Task: estimate the DFT-PBE result for Ca2Si3C (R32) (+2.4% uniaxial strain along [1-100]).
Answer: mean transverse strain -0.747 %

Q: What does MS2 give for zinc-blende GaSb?
A: The bulk modulus is 55 GPa.
Experimentally, it has a bulk modulus of 57 GPa.

Task: estimate the PET-OMat-S (machine-learned potential) result for Fe$_2$Rh$_3$In (P$\bar{3}$m1, trigonal) (-0.5% (11$\bar{2}$0) biaxial strain).
Answer: volume 14.7 Å³/atom

Q: What does SevenNet-0 (machine-learned potential) give for HfZrSO (P3m1, trigonal) (remark: without LO-TO splitting)?
A: The highest zone-center phonon is 326 cm-1.

Q: What does DFT-PBEsol give for IrCu (P4/mmm, tetragonal)?
A: The bulk modulus is 260 GPa.

Q: What does DFT-PBEsol give for BaSrTi$_2$O$_6$ (P4/mmm, tetragonal) (-3% [001] uniaxial strain)?
A: The mean transverse strain is 0.775 %.

Task: estimate the MACE-MPA-0 (machine-learned potential) result for LaRh$_2$InBi (I4mm, tetragonal).
Answer: formation energy -0.49 eV/atom

Task: estimate the DFT-PBEsol result for orthorhombic LaScO3 (Pnma).
Answer: density 5.886 g/cm³, mean distance to the nearest neighbour 2.145 Å, lattice constant a 5.767 Å, lattice constant b 8.042 Å, lattice constant c 5.641 Å and shortest distance from Sc to another atom 2.086 Å
In the lab, it shows a density of 5.786 g/cm³ (perovskite, from unit-cell volume) and a = 5.791, b = 8.095, c = 5.68 Å (diffraction, on the paper's own axes).

Q: What does DFT (LDA) give for Zr$_3$TiN$_4$ (P4/mmm, tetragonal) (+1.5% (001) biaxial strain, out-of-plane dimension fixed)?
A: The density of states within about 0.2 eV of the Fermi level is 0.389 states/eV per atom, the energy relative to the unstrained cell is 10.88 meV/atom and the mean in-plane stress, positive in tension is 9.968 GPa.

Task: estimate the rVV10 result for WMoSTe$_3$ (P3m1, trigonal) (uniaxially strained by +2.4% along [1$\bar{1}$00], zero transverse strain).
Answer: energy relative to the unstrained cell 5.638 meV/atom and uniaxial stress, positive in tension 3.025 GPa

Task: estimate the DFT-PBE result for BaSrHf2O6 (Fm-3m, no. 225) ((111) biaxial strain, ε = -0.5%).
Answer: energy relative to the unstrained cell 0.755 meV/atom and mean in-plane stress, positive in tension -1.513 GPa

Task: estimate the PBE+D3(BJ) result for BiSb$_3$Pb$_4$O$_{14}$ (R$\bar{3}$m, rhombohedral).
Answer: calculated band gap 1.29 eV

Task: estimate the rev-vdW-DF2 result for MgSnF4 (Pmn21).
Answer: density 4.732 g/cm³, mean distance to the nearest neighbour 2.098 Å, lattice constant a 3.754 Å, lattice constant b 6.058 Å, lattice constant c 6.760 Å and mean distance from the Sn site to its 4 nearest neighbours 2.357 Å

Q: What does DFT-PBEsol give for CsRbClI (P4mm, tetragonal)?
A: The shear modulus (Hill average) is 4.74 GPa, the Young's modulus (Hill average) is 12.30 GPa, the elastic constant C11 is 20.27 GPa, the elastic constant C12 is 13.11 GPa and the elastic constant C13 is 4.42 GPa.

Q: What does DFT-PBEsol give for Heusler VFe$_2$Al (uniaxially strained by -4.5% along [001], zero transverse strain) (remark: doubtful)?
A: The density of states within about 0.2 eV of the Fermi level is 0.107 states/eV per atom.

Q: What does DFT-PBEsol give for HfNbO4 (Pc, no. 7)?
A: The formation energy is -3.13 eV/atom.